Computed values

Calculations on the D019 Fe3Ga(10-10) surface (4.4 Å film) with HSE06 hybrid DFT yield an electronic DOS in a window of about ±0.2 eV centered on the Fermi energy of 0.408 states/eV per atom, a spin polarisation in the vicinity of the Fermi level of -4.49 % and a largest single-site spin moment (m_max) of 2.945 μB.

With HISS, we obtain for La3CSb (P63/mmc) an electronic DOS in a window of about ±0.2 eV centered on the Fermi energy of 0.785 states/eV per atom.

With r2SCAN meta-GGA, we obtain for a P-for-Sb substitution (PSb) in a sheet of GeSbTe3 (1 in 8) an energy of substitution of 0.90 eV.

With HISS, we obtain for the monoclinic LiVTiSe4(010) surface (Cm, no. 8) (3.5 Å film) a computed energy gap of 2.39 eV.

With r²SCAN+D4, we obtain for a sheet of AsO2 (Pnma) (1 layer) a computed energy gap of 4.31 eV.

Calculations on the tetragonal Sr2Sb2Te(101) surface (I4/mmm, no. 139) (16.6 Å film) with MS0 (remark: doubtful: it includes the strain energy of another functional's geometry) yield a surface formation energy of 0.43 J/m^2.

With r²SCAN+rVV10, we obtain for Al substituting for In in MgCu4In (F-43m) (1 in 4) an energy of substitution of -0.01 eV.

With r2SCAN meta-GGA, we obtain for an O-for-N substitution (ON) in orthorhombic Hf2Zr2CN (Cmmm, no. 65) (1 in 4) an energy of substitution of -1.75 eV.

Calculations on the (11-20) surface of FeCo2Ni (R3m) (6.2 Å film) with BLYP yield an electronic DOS in a window of about ±0.2 eV centered on the Fermi energy of 1.131 states/eV per atom, a spin polarisation in the vicinity of the Fermi level of -71.03 % and a largest single-site spin moment (m_max) of 3.012 μB.

With DFT-LDA, we obtain for the orthorhombic K2TlBr3(001) surface (Immm, no. 71) (7.0 Å film) a computed energy gap of 3.11 eV.

Calculations on a neutral Mo vacancy (next to 5 S and 1 Te) in a sheet of Mo4S5Se2Te (36-atom cell) with r²SCAN+rVV10 (remark: doubtful) yield a work function of 5.13 eV.

Calculations on the orthorhombic KLiO(001) surface (Cmce, no. 64) (12.8 Å film) with HISS yield a computed direct band gap of 3.871 eV.

With rVV10, we obtain for rhombohedral LaHCl2 (R3m, no. 160) a formation energy from the elements of -2.02 eV per atom.

Calculations on LaPt (Cmcm) with r2SCAN meta-GGA yield an a-axis lattice constant of 3.991 Å, a cell parameter along the b axis of 11.18 Å and a lattice parameter c of 4.532 Å. In experiments on it, a = 3.974, b = 11.037, c = 4.558 Å (on the paper's own axes).

Calculations on a P-for-N substitution (PN) (4-fold site) in monoclinic LaZrTaN3 (P2_1/m, no. 11) (1 in 12) with r²SCAN+SOC yield an electronic DOS in a window of about ±0.4 eV centered on the Fermi energy of 0.302 states/eV per atom.

Calculations on a neutral C interstitial (C_i) in rhombohedral BaPd2Bi3 (R-3m, no. 166) (24-atom cell) with DFT (PBEsol) yield an electronic DOS in a window of about ±0.4 eV centered on the Fermi energy of 0.472 states/eV per atom.